Computed values

compound & space group & system & theory & remark & result & observed \\
\hline
rhombohedral SbInS₃ & R3c, #161 & - & DFT-HSE06 & - & average volume per atom 25.6 Å^3/atom & - \\
rhombohedral Hg₂Mg₃S₄Se & R3m, #160 & - & optB86b-vdW & - & computed direct band gap 0.213 eV & - \\
orthorhombic Mg₂Cd₂Se₃S & Imm2, #44 & - & DFT-HSE06 & - & mass density 5.329 g/cm^3; mean nearest-neighbour distance 2.692 Å; lattice constant a 5.522 Å; lattice parameter b 5.525 Å; lattice parameter c 11.08 Å; mean nearest-neighbour (NN) distance of sulfur for a coordination number of 6 2.730 Å & - \\
VHf2S2Se4 & C2 & - & r²SCAN+rVV10 & - & mass density 6.362 g/cm^3; mean nearest-neighbour distance 2.509 Å; lattice constant a 6.274 Å; lattice parameter b 10.82 Å; lattice parameter c 6.056 Å; ∠(a, c) of the conventional cell 90.07 degrees & - \\
Heusler TiRu₂Ga & Fm3̄m, #225 & - & DFT-r2SCAN & - & mass density 9.543 g/cm^3; mean nearest-neighbour distance 2.624 Å; lattice constant a 6.060 Å; mean distance between the titanium site and the 8 closest atoms 2.624 Å & - \\
monoclinic Cd₂Zn₃O₅ & Cm, #8 & - & DFT-r2SCAN & - & average volume per atom 13.4 Å^3/atom & - \\
monoclinic KAuO₂ & C2/m, #12 & - & TASK & - & R at 589 nm 12.21 %; refractive index at a wavelength of 589 nm 2.074; optical constant k at λ = 589 nm 0.001; refractive index at a wavelength of 193 nm 1.106; optical constant k at λ = 193 nm 0.446 & - \\
La3O4Br & P4/mmm & - & DD-r²SCANH & - & computed Eg 4.89 eV & - \\
monoclinic CsAu₂Cl₂I & P2₁/m, #11 & - & DFT-PBEsol & - & min. optical phonon freq. at Γ (imag. as negative) -54.47 cm^-1 & - \\
BaScLiSSe2 & Cmcm & -1% biaxial strain in the (100) plane & PET-MAD-S 1.6 (machine-learned potential) & - & average volume per atom 23.3 Å^3/atom & - \\
tetragonal In₃Ge & I4/mmm, #139 & at the lattice parameters of In₃Sn & DFT (LDA) & - & average Fermi velocity 10.46 10⁵ m/s & - \\
monoclinic Ni₂GeO₆ & C2/m, #12 & - & r²SCAN+rVV10 & - & harmonic mean of the directional hole effective masses 2.556 m_0 & - \\
tetragonal SnSe₂ & I4/mcm, #140 & - & DFT-r2SCAN & - & mass density 5.915 g/cm^3; mean nearest-neighbour distance 2.635 Å; lattice constant a 6.414 Å; lattice parameter c 7.552 Å; mean distance between the tin site and the 8 closest atoms 3.141 Å & SnSe2 (trigonal, P-3m1): density = 6.01 g/cm³ \\
rhombohedral graphite (C) & - & - & DFT (LDA) & without LO-TO splitting & top zone-centre optical mode 1591 cm^-1 & C (diamond, Fd-3m): highest zone-centre phonon = 1332 cm⁻¹ (single crystal, Raman) \\
NiAu2Zn & I-4m2 & - & DFT-HSE06 & - & D(E) averaged from about 0.2 eV below to about 0.2 eV above EF 0.245 states/eV per atom; average Fermi velocity 10.70 10⁵ m/s & - \\
tetragonal Sc₄AsS₄ & I4/m, #87 & - & optB86b-vdW & - & D(E) averaged from about 0.2 eV below to about 0.2 eV above EF 0.277 states/eV per atom & - \\
hexagonal TiSe & P6̄m2, #187 & at the lattice parameters of TiS & DFT (LDA) & without LO-TO splitting & top zone-centre optical mode 380 cm^-1 & - \\
tetragonal SnSiO₄ & I4̄, #82 & [100] axis strained uniaxially by -3.6% & PET-OMat-S (machine-learned potential) & - & average volume per atom 18.0 Å^3/atom & - \\
trigonal HfTi₂S₂Se₄ & P3m1, #156 & at the lattice parameters of HfSn₂S₂Se₄ & DFT (LDA) & doubtful: the gap is so narrow that the bands may be crossed or inverted & computed Eg 0.06 eV & - \\
B20 RuSi & - & [110] axis strained uniaxially by +1% & vdW-DF3-opt2 & - & computed Eg 0.18 eV & unstrained RuSi (P213): band gap = 0.31 eV (activated resistivity) \\
cubic IrRhCdPb & F4̄3m, #216 & - & RPA@r²SCAN & - & ΔEf 0.06 eV atom⁻¹ & - \\
orthorhombic MnCo₄Tl₂In & Pmmm, #47 & - & DFT-HSE06 & doubtful: the cell isn't fully relaxed & computed Eg 0.00 eV & - \\
K2TlAsCl6 & R3 & +1.6% biaxial strain in the (11-20) plane & optB88-vdW & - & average volume per atom 31.6 Å^3/atom & - \\
tetragonal ScGaN₂ & P4/nmm, #129 & at the lattice parameters of ScInN₂ & DFT-HSE06 & - & mean nearest-neighbour distance 2.104 Å; mean distance between the gallium site and the 6 closest atoms 2.223 Å & - \\